wurtzite AlN (P63mc) (-2.4% biaxial strain in the (10-10) plane, other dimensions held) was studied in MEAM (force field), where its strain energy Es equals 20.47 meV atom⁻¹ and its mean in-plane stress (negative in compression) equals -13.78 GPa.
Within PBE+D3, defect chalcopyrite CdGa2Te4 (I-4) is found to have an elastic stiffness constant C33 of 43.40 GPa, an elastic stiffness constant C44 of 23.02 GPa, a ν (Hill average) of 0.266, an aggregate compressional wave velocity VP of 2.980 km/s, a vt (polycrystal) of 1.682 km/s and an elastic-constant Debye temperature TD of 174.5 K.
K3ScI6 (Fm-3m) was studied in r2SCAN+rVV10, where its calculated direct band gap equals 2.719 eV.
body-centered cubic Mo was studied in DFT-PBE, where its atomic volume equals 16 Å³/atom. Measurements on it find a volume of 15.57 Å³/atom (diffraction).
orthorhombic Ta2PbO6 (Pnma, orthorhombic) (+1.6% uniaxial strain along [001], other dimensions held) was studied in DFT-PBEsol, where its calculated electronic band gap equals 2.6 eV.
Within DFT-PBE, MnFeNi6 (P4/mmm) (+2% biaxial strain in the (001) plane, other dimensions held) is found to have a magnetization M of 1.2 μ_B/atom.
orthorhombic VZrSi2 (Pmc21, orthorhombic) was studied in PET-OMAD-S (machine-learned potential), where its lowest q = 0 optical phonon frequency ν_opt (minus sign if imaginary) equals 142.2 cm^-1.
Within DFT-PBE, PbCdO2 (P4/nmm) (remark: doubtful: it includes the strain energy of another functional's geometry) is found to have an E_f of -0.9 eV atom⁻¹.
Within DFT-PBE, PbSb2O6-type SrSb2O6 (-3.6% biaxial strain in the (0001) plane) is found to have a strain energy Es of 34.84 meV atom⁻¹ and a mean in-plane stress (negative in compression) of -10.39 GPa.
hexagonal VNb3Se6 (P6322, hexagonal) (+0.75% uniaxial strain along [1-100]) was studied in DFT-PBEsol, where its cell length a equals 5.993 Å, its c lattice constant equals 12.54 Å, its ρ equals 6.869 g/cc, its mean nearest-neighbour (NN) spacing equals 2.526 Å, its shortest Se nearest-neighbour distance equals 2.501 Å and its maximum distance from Se to its first-shell neighbors equals 2.611 Å.
orthorhombic Na2SeO4 (Fddd, orthorhombic) (+1.6% uniaxial strain along [001]) was studied in DFT-PBE, where its atomic volume equals 15 Å³/atom. Measurements on unstrained Na2SeO4 (Fddd) find a volume of 13.94 Å³/atom (diffraction).
trigonal CuRb2SbCl6 (P-3m1, trigonal) was studied in PET-OMat-S (machine-learned potential), where its atomic volume equals 30 Å³/atom.
monoclinic Ga3InO6 (Cm, monoclinic) was studied in DFT-PBEsol, where its calculated direct band gap equals 1.295 eV. Measurements on In0.5Ga1.5O3 (alloy, monoclinic beta-Ga2O3 type (dominant), C2/m) find a band gap of 4.55 eV (film).
hexagonal LaBr3 (P63/m, hexagonal) (-2.4% biaxial strain in the (0001) plane) was studied in DFT-PBEsol, where its cell length a equals 7.731 Å, its c lattice constant equals 4.561 Å, its ρ equals 5.327 g/cc, its mean nearest-neighbour (NN) spacing equals 3.066 Å, its shortest Br nearest-neighbour distance equals 3.066 Å and its maximum distance from Br to its first-shell neighbors equals 3.082 Å. When unstrained LaBr3 (P63/m) is measured, a = 7.971, c = 4.522 Å and the density is 5.07 g/cm³.
rhombohedral Sc3LuO6 (R3, rhombohedral) was studied in DFT-PBE, where its ρ equals 5.525 g/cc, its mean nearest-neighbour (NN) spacing equals 2.080 Å, its cell length a equals 5.417 Å, its c lattice constant equals 14.40 Å and its average distance from the Lu site to its 6 nearest neighbors equals 2.219 Å.
Within DFT (LDA), a freestanding sheet of BiSbSe2Te (+2% biaxial strain in its plane) is found to have an ionization energy of 5.8 eV.
ZnSiN2 (P3m1) (+2.25% biaxial strain in the (0001) plane) was studied in GW (G₀W₀@PBE), where its calculated electronic band gap equals 1.2 eV.
1T-VTe2 (P-3m1) (+1% uniaxial strain along [0001]) was studied in LDA (VWN), where its near-Fermi-level density of states (DOS, window half-width ≈ 0.2 eV) equals 0.896 states/eV per atom, its average vF equals 2.902 10⁵ m/s and its maximum atom-resolved spin moment equals 0.000 Bohr magnetons.
tetragonal SnTiCaSrO6 (P4mm, tetragonal) was studied in DFT-PBEsol, where its calculated direct band gap equals 2.373 eV.
rock-salt NaCl (+3% uniaxial strain along [111]) was studied in GW (G₀W₀@PBE), where its calculated direct band gap equals 8.001 eV. Experiment gives unstrained NaCl (NaCl type, Fm-3m) a band gap of 8.5 eV.
Within DFT-PBE, monoclinic AlIn2Cu3O6 (C2/m, monoclinic) (remark: doubtful: the result may have an error that comes from the set-up or the analysis) is found to have a maximum distance from O to its first-shell neighbors of 2.201 Å.
Within PET-OMat-S (machine-learned potential), hexagonal ZnCa5O6 (P-6m2, hexagonal) (+3% biaxial strain in the (0001) plane) is found to have a strain energy Es of 13.23 meV atom⁻¹ and a mean in-plane stress (negative in compression) of 4.085 GPa.
tetragonal ZnSrNF (P4/nmm, tetragonal) was studied in PBE+D4, where its electron effective mass equals 0.28 m₀.
rhombohedral Ti2BiScO6 (R3, rhombohedral) was studied in DFT-PBEsol, where its magnetization M equals 0.2 μ_B/atom.
monoclinic ZrO2 (C2/m, monoclinic) was studied in DFT-r2SCAN, where its mh* (harmonic average over directions) equals 4.104 m₀.
A sheet of Ti2Sn2MoSe10 was studied in DFT (LDA), where its near-Fermi-level density of states (DOS, window half-width ≈ 0.2 eV) equals 0.507 states/eV per atom.
Within DFT-PBE, tetragonal Zr3HfO8 (I-42m, tetragonal) (+1.5% uniaxial strain along [001], other dimensions held) is found to have a strain energy Es of 1.691 meV atom⁻¹ and a uniaxial stress (+ tensile, − compressive) of 3.536 GPa.
Within optB88-vdW, cubic TlAgLu2 (Fm-3m, cubic) (at 6 GPa) is found to have a near-Fermi-level density of states (DOS, window half-width ≈ 0.2 eV) of 0.784 states/eV per atom and an average vF of 2.604 10⁵ m/s.
Within DFT-PBEsol, tetragonal AlScLa2O6 (P4/mmm, tetragonal) is found to have a cell length a of 3.927 Å, a c lattice constant of 7.727 Å, a ρ of 6.211 g/cc, a mean nearest-neighbour (NN) spacing of 2.069 Å, a shortest La nearest-neighbour distance of 2.712 Å and a maximum distance from La to its first-shell neighbors of 2.798 Å.
tetradymite-type Sb2SeTe2 (R-3m, rhombohedral) (-0.75% biaxial strain in the (0001) plane) was studied in DFT (LDA), where its atomic volume equals 29 Å³/atom. When unstrained Sb2SeTe2 (R-3m) is measured, the volume is 30.32 Å³/atom (302 K, diffraction).
Ba2SrZr3O9 (Amm2) (on the lattice of Ba2SrTi3O9) was studied in DFT-PBEsol, where its electron effective mass equals 0.48 m₀.
monoclinic Y2LuLaO6 (Pm, monoclinic) (-3% uniaxial strain along [010], other dimensions held) was studied in DFT-PBEsol (remark: doubtful), where its mh* (harmonic average over directions) equals 1.063 m₀.